formula	space group	system	experiment	theory	remark	result
Pd7GeSi6	P4/mmm, tetragonal	-	-	MACE-MPA-0 (machine-learned potential)	-	formation energy -0.3 eV per atom
CdHgZn4O6	P3m1, trigonal	-	-	MACE-MPA-0+D3(BJ) (machine-learned potential)	-	formation energy -1.3 eV per atom
Ba5P2OSe	P4/mmm, tetragonal	-	-	r²SCAN	-	elastic stiffness coefficient c13 21.14 GPa; elastic stiffness coefficient c33 77.72 GPa; elastic stiffness coefficient c44 19.59 GPa; Hill-averaged Poisson ratio 0.260; polycrystalline longitudinal sound velocity 3.961 km s⁻¹; transverse sound velocity vt of the polycrystalline aggregate 2.258 km s⁻¹
LaCoAl4	Cmcm, orthorhombic	-	-	r²SCAN	-	DOS near EF (about ±0.4 eV) 0.423 states/eV per atom
Al2PAs	R3m	-1.6% biaxial strain in the (10-10) plane	-	HSE06	-	calculated band gap 1.9 eV
ZrSeS4	P2/m	-	-	r2SCAN+D3(BJ)	-	atomic volume 22 Å³/atom
AgCuAu3Sn3	P3m1, trigonal	(10-10)-plane biaxial strain: +3%	-	PBEsol	-	atomic volume 21 Å³/atom
HfZr2Pd4As4	Pm, monoclinic	uniaxially strained by +1.5% along [001]	-	HSE06	-	calculated band gap 0.0 eV
TlInMnSnI6	R3	-	-	HSE06	-	calculated band gap 2.1 eV
Sn3Pb3STe5	Cm, monoclinic	(001)-plane biaxial strain: -0.8%	-	PBEsol	-	atomic volume 31 Å³/atom
Mo2Ru7Co3	Pm, monoclinic	-	-	r2SCAN+rVV10	-	net magnetic moment μ 0.3 Bohr magnetons per atom
β-TaRu	-	P = 1.5 GPa	-	PBEsol	-	DOS near EF (about ±0.2 eV) 1.525 states/eV per atom; average Fermi velocity 3.503 10⁵ m/s
C20H8N2S4	P2_1, monoclinic	P = 1.5 GPa	-	rVV10	-	distance from S to its farthest first-shell neighbor 1.745 Å; volumetric change -7.509 %
SrCaS4	C2/m, monoclinic	-	-	B1WC	-	calculated Eg^dir 1.452 eV
InGa2Se4	P-42m, tetragonal	(100)-plane biaxial strain: -1.2%	-	BEEF-vdW	-	DOS near EF (about ±0.2 eV) 0.348 states/eV per atom; E(ε) − E(0) 0.198 meV per atom; mean in-plane stress (negative in compression) -0.115 GPa
MoCr4Zn	F-43m, cubic	-	-	r2SCAN+rVV10	-	formation energy 0.3 eV per atom
K2NaTa3O9	P-3m1, trigonal	-	-	MACE-MPA-0 (machine-learned potential)	-	GH 109.1 GPa; Hill-averaged Young's modulus 272.0 GPa; elastic stiffness coefficient c11 318.0 GPa; elastic stiffness coefficient c12 98.39 GPa; elastic stiffness coefficient c13 120.7 GPa; elastic stiffness coefficient c33 294.6 GPa
Ir3Pb7	Im-3m, cubic	fixed Ir3Sn7 cell	-	PBEsol	-	reflectance at 589 nm 54.46 %; n(589 nm) 4.522; imaginary part of the refractive index at 589 nm 3.038; n(193 nm) 1.160; imaginary part of the refractive index at 193 nm 2.646
Sb2Se2S	R3m	-	Sb2Se2S (alloy, Pnma): band gap = 1.25 eV (nanostructure, optical absorption)	rev-vdW-DF2	-	calculated band gap 0.3 eV
In7NAs3P3	R3m, rhombohedral	-	-	PBEsol	-	formation energy -0.1 eV per atom
MoAu5	P-62m, hexagonal	-	-	SevenNet-l3i5 (machine-learned potential)	without LO-TO splitting	top zone-centre optical mode 133 cm⁻¹
Co5Al4	I4/mmm, tetragonal	(001)-plane biaxial strain: -4.5%	-	PBEsol	-	lattice constant a 7.250 Å; lattice constant c 3.873 Å; ρ_calc 6.569 g cm⁻³; average nearest-neighbor distance 2.290 Å; minimum first-shell distance around Al 2.233 Å; distance from Al to its farthest first-shell neighbor 2.500 Å
WCo7	Fm-3m	-	-	PBEsol	-	lattice constant a 7.033 Å; ρ_calc 11.39 g cm⁻³; average nearest-neighbor distance 2.487 Å
IrPd2AgO6	R3, rhombohedral	fixed IrNi2AgO6 cell	-	HSE06	-	calculated band gap 0.0 eV
As4SO7	P-1, triclinic	-	-	rev-vdW-DF2	-	atomic volume 16 Å³/atom
Ba2I3Br	P-3m1	-	-	PBEsol	doubtful: two programs disagree under PBEsol	calculated band gap 2.3 eV
Co4NiPt4Cu	Cm, monoclinic	-	-	HSE12s	-	calculated band gap 0.0 eV
nickel trifluoride	Pm-3m, cubic	-	-	r²SCAN	-	elastic stiffness coefficient c44 34.87 GPa; Hill-averaged Poisson ratio 0.281; polycrystalline longitudinal sound velocity 7.264 km s⁻¹; transverse sound velocity vt of the polycrystalline aggregate 4.012 km s⁻¹; Debye temperature derived from elastic moduli 571.0 K
RuCu	Pm-3m, cubic	-	-	PBEsol	-	atomic volume 12 Å³/atom
Ta11Mn	Cmmm	-	-	MACE-MPA-0 (machine-learned potential)	-	atomic volume 18 Å³/atom
Rh10HfGe5	Pm, monoclinic	-	-	PET-OMAD-S (machine-learned potential)	-	formation energy -0.6 eV per atom
Co2Pt2Ni3	R-3m	-2.4% uniaxial strain along [1-100]	-	PBEsol	-	net magnetic moment μ 0.8 Bohr magnetons per atom